Ba4MgSn in No. 123
functional: HSE06
remark: without LO-TO splitting
highest-frequency Γ mode without LO–TO splitting: 159 1/cm

beta-NiMn, +3% axial strain in the [001] direction
functional: HSE06
remark: without LO-TO splitting
highest-frequency Γ mode without LO–TO splitting: 252 1/cm

NiAuSn in No. 139, +1.5% axial strain in the [100] direction
functional: r2SCAN
remark: without LO-TO splitting
highest-frequency Γ mode without LO–TO splitting: 197 1/cm

Cd3Mg3Se5Te in No. 156
functional: PBEsol
remark: without LO-TO splitting
highest-frequency Γ mode without LO–TO splitting: 316 1/cm

TaP in No. 189
functional: HSE06
remark: without LO-TO splitting
highest-frequency Γ mode without LO–TO splitting: 430 1/cm
experiment: TaP (I41md): highest zone-centre phonon 411 cm⁻¹ (single crystal, Raman at room temperature)

ScO2 in No. 12, +3% axial strain in the [100] direction
functional: BLYP
remark: without LO-TO splitting
highest-frequency Γ mode without LO–TO splitting: 825 1/cm

Y3LiAl2 in No. 123, lattice fixed to that of Sc3LiAl2
functional: PBEsol
remark: without LO-TO splitting
highest-frequency Γ mode without LO–TO splitting: 390 1/cm

MgGa2Se4 in No. 166
functional: HSE06+D3
remark: without LO-TO splitting
highest-frequency Γ mode without LO–TO splitting: 334 1/cm

MoSi2-type Ti2Pd
functional: r2SCAN
remark: without LO-TO splitting
highest-frequency Γ mode without LO–TO splitting: 314 1/cm

Sn3Ge3Se2Te4 in Cm, at 3 GPa
functional: rVV10
remark: without LO-TO splitting
highest-frequency Γ mode without LO–TO splitting: 164 1/cm

Sb2S2Se in No. 166, (0001) biaxial strain, ε = -1.5%
functional: LDA
remark: doubtful: it relaxed to a cell whose proportions differ from the given one's by over 8%; without LO-TO splitting
highest-frequency Γ mode without LO–TO splitting: 288 1/cm

LiAgAl2Se4 in No. 82
functional: PBEsol
remark: without LO-TO splitting
highest-frequency Γ mode without LO–TO splitting: 363 1/cm

InSb in Cmcm, +2.4% biaxial strain in the (010) plane
functional: r2SCAN
remark: without LO-TO splitting
highest-frequency Γ mode without LO–TO splitting: 155 1/cm
experiment: unstrained InSb (zinc blende, F-43m): highest zone-centre phonon 180 cm⁻¹ (Raman spectroscopy)

CaMgS2 in P4/mmm
functional: PET-MAD-S 1.6 (machine-learned potential)
remark: without LO-TO splitting
highest-frequency Γ mode without LO–TO splitting: 325 1/cm

spinel ZnGa2O4 in Fd-3m, +1.5% uniaxial strain along [110]
functional: r2SCAN
remark: without LO-TO splitting
highest-frequency Γ mode without LO–TO splitting: 703 1/cm
experiment: unstrained ZnGa2O4 (Fd-3m): highest zone-centre phonon 714 cm⁻¹ (Raman)

CaZrHf2O7 in No. 5
functional: r2SCAN
remark: without LO-TO splitting
highest-frequency Γ mode without LO–TO splitting: 847 1/cm

NbTiCN in No. 160, P = 7.5 GPa
functional: PET-OMat-S (machine-learned potential)
remark: without LO-TO splitting
highest-frequency Γ mode without LO–TO splitting: 654 1/cm

SrZn2In in No. 216
functional: PET-OMAD-S (machine-learned potential)
remark: without LO-TO splitting
highest-frequency Γ mode without LO–TO splitting: 169 1/cm

Ca5VO6 in No. 12
functional: r2SCAN
remark: not the ground state; without LO-TO splitting
highest-frequency Γ mode without LO–TO splitting: 491 1/cm

Li2BaTiO4 in No. 121, -0.75% axial strain in the [001] direction
functional: PBEsol
remark: without LO-TO splitting
highest-frequency Γ mode without LO–TO splitting: 713 1/cm

Ag3PO4 in P-3m1
functional: r2SCAN
remark: without LO-TO splitting
highest-frequency Γ mode without LO–TO splitting: 1001 1/cm

CsRbSF6 in P3m1
functional: PET-MAD-S 1.6 (machine-learned potential)
remark: without LO-TO splitting
highest-frequency Γ mode without LO–TO splitting: 609 1/cm

Ba2Y2AsP in No. 74
functional: r2SCAN
remark: without LO-TO splitting
highest-frequency Γ mode without LO–TO splitting: 238 1/cm

Be2Zn3Se4Te in No. 160, (11-20) plane strained biaxially by -3%, remaining dimensions unchanged
functional: HSE06
remark: without LO-TO splitting
highest-frequency Γ mode without LO–TO splitting: 586 1/cm